Calculated properties

cubic TiScN2 [Fd-3m, cubic], neutral V_N
functional: r2SCAN
vacancy-induced change in total magnetic moment: 0.00 Bohr magnetons

tetragonal BeMgTe2 [I-42d, tetragonal]
functional: r2SCAN
r2SCAN-calculated ε_inf: 5.96

rhombohedral Ta2Cr2O11 [R-3m, rhombohedral]
functional: r2SCAN+rVV10
G-modulus: 39 GPa
Young modulus: 93 GPa

cubic AgBa2P [Fm-3m, cubic]
functional: HSE06
calculated Eg^dir: 0.90 eV
calculated band gap in the presence of spin-orbit coupling: 0.60 eV

rhombohedral Bi3Sr7KTe3 [R3, rhombohedral]
functional: r2SCAN+rVV10
bulk modulus: 31 GPa

orthorhombic InBr [Cmcm, orthorhombic]
functional: HSE06+D3
calculated bandgap energy: 1.23 eV
expt.: band gap 2.13 eV (an indirect exciton gap, at 2 K, by wavelength-modulated absorption, on a single crystal)

cubic MoKO3 [Pm-3m, cubic]
functional: r2SCAN
atomic volume: 12.0 Å³ per atom

RaHfN2 [I-42d]
functional: a fit to the RPA's screening (on r2SCAN's bands)
range-separation parameter: 1.33 Å⁻¹

rhombohedral Al16Sb19 [R3, rhombohedral]
functional: r2SCAN+rVV10
atomic volume: 29.8 Å³ per atom

kesterite-type ZnCu2GeSe4
functional: r2SCAN+rVV10
bulk modulus: 71 GPa

Cu2Al2SeS3 [C2]
functional: r2SCAN
atomic volume: 19.1 Å³ per atom

MgAl12 [R-3]
functional: r2SCAN
G-modulus: 42 GPa
Young modulus: 108 GPa

Rb8HBr4F3 [R-3m]
functional: HSE06
calculated band gap in the presence of spin-orbit coupling: 4.70 eV

SrNi2Al3 [Cmcm]
functional: r2SCAN, from the Fermi surface
average plasma frequency ωp: 3.37 eV

tetragonal HgAg2GeS4(110) surface [I-42m, tetragonal]
functional: r2SCAN
surface formation energy: 0.38 J/m²

tetragonal Li2Cs3SiSe2 [P-42m, tetragonal]
functional: r2SCAN+rVV10
formation energy from the elements: -1.06 eV atom⁻¹